DFT results

With GGA-PBEsol, we obtain for marcasite-type ruthenium dinitride (at a pressure of 6 GPa) a largest Ru–ligand distance in the first coordination shell of 2.070 Å and a volume change of -1.751 %.
Calculations on V3Ru (Immm, No. 71) with r2SCAN+SOC yield a mean atomic volume of 13.2 Å³ per atom.
Calculations on Ti3Fe (Immm, No. 71) with HSE yield a mean atomic volume of 14.8 Å³ per atom.
With rVV10, we obtain for InAlSe2Te (Cm) (+0.8% biaxial strain in the (001) plane) a mean atomic volume of 27.5 Å³ per atom.
Calculations on CaCuSiGe2 (I4mm, No. 107) with GGA-PBEsol yield a resistivity ρ at 300 K of 17.4 μΩ cm.
With HSE, we obtain for TiPtAg (I4mm) (on the lattice of TiNiAg) (remark: without LO-TO splitting) a highest optical phonon frequency at Γ of 284 cm^-1.
With rigid-ion Morse (force field), we obtain for SnGeSiO6 (P312) (-3% biaxial strain in the (0001) plane) a mean atomic volume of 9.5 Å³ per atom.
Calculations on ordered Si0.3Ge0.7 (R3m, No. 160) with HSE yield a mean atomic volume of 22.0 Å³ per atom.
With r²SCAN, we obtain for YPt2Al3 (P6/mmm, No. 191) a resistivity ρ at 300 K of 23.3 μΩ cm.
Calculations on ordered W0.5Mo0.5S2 (P-6m2, No. 187) ((0001) plane strained biaxially by +1.5%) with vdW-DF-cx yield a calculated Eg^dir of 1.393 eV. Experimentally, unstrained W0.5Mo0.5S2 (alloy, P63/mmc) has a smallest direct gap of 1.85 eV (photoluminescence).
Calculations on wurtzite-derived Zn3MoN4 ((001) plane strained biaxially by -2%) with vdW-DF-cx yield a mean atomic volume of 11.9 Å³ per atom. As measured, unstrained Zn3MoN4 (Pmn21) has a volume of 12.33 Å³/atom (295 K, diffraction).
With r2SCAN0, we obtain for SrNbNO2 (I4cm, No. 108) (uniaxial strain ∥ [110]: -1%) a mean atomic volume of 13.2 Å³ per atom.
Calculations on Ta2AlC MAX phase ((10-10) plane strained biaxially by -1.2%) with PBEsol+SOC yield a D(E) averaged from about 0.2 eV below to about 0.2 eV above EF of 0.360 states/eV per atom.
Calculations on ordered Hf0.2Zr0.8 (Immm, No. 71) ((010) plane strained biaxially by -1%) with HSE yield a mean atomic volume of 22.7 Å³ per atom.
With MACE-MPA-0 (machine-learned potential), we obtain for Co2Pt8ZnCd (I4/mmm, No. 139) (at a pressure of 10 GPa) (remark: without LO-TO splitting) a highest optical phonon frequency at Γ of 232 cm^-1.
With GGA-PBEsol, we obtain for LuLaO2 (R-3m, No. 166) (remark: without LO-TO splitting) a highest optical phonon frequency at Γ of 437 cm^-1.
With r²SCAN, we obtain for CsSbO2 (C2/c, No. 15) (remark: without LO-TO splitting) a highest optical phonon frequency at Γ of 632 cm^-1.
With LDA, we obtain for zincblende boron nitride (+1% biaxial strain parallel to (111), zero out-of-plane strain) a calculated Eg^dir of 8.664 eV. Experiment gives BN (hexagonal (layered), P63/mmc) a smallest direct gap of 6.42 eV (film, 300 K, photocurrent excitation spectroscopy).
Calculations on CdHg5Se2Te4 (C2, No. 5) with r²SCAN yield a mean atomic volume of 33.4 Å³ per atom.
Calculations on Hf2ZnCu (P4/mmm) with WC yield a D(E) averaged from about 0.2 eV below to about 0.2 eV above EF of 1.027 states/eV per atom and an average band velocity magnitude at EF of 2.332 10⁵ m/s.
With HISS, we obtain for FeAuBi3 (P2_1/m, No. 11) a mean atomic volume of 25.8 Å³ per atom.
With BEEF-vdW, we obtain for Ca6Mg2Cu3Ag (I4mm, No. 107) an E_form of -0.13 eV atom⁻¹.
Calculations on Cu3Al (Imm2, No. 44) with GGA-PBEsol yield a D(E) averaged from about 0.2 eV below to about 0.2 eV above EF of 0.293 states/eV per atom and an average band velocity magnitude at EF of 8.834 10⁵ m/s.
Calculations on Ba2PtO4 (Cmmm, No. 65) with HSE yield a calculated Eg^dir of 2.202 eV.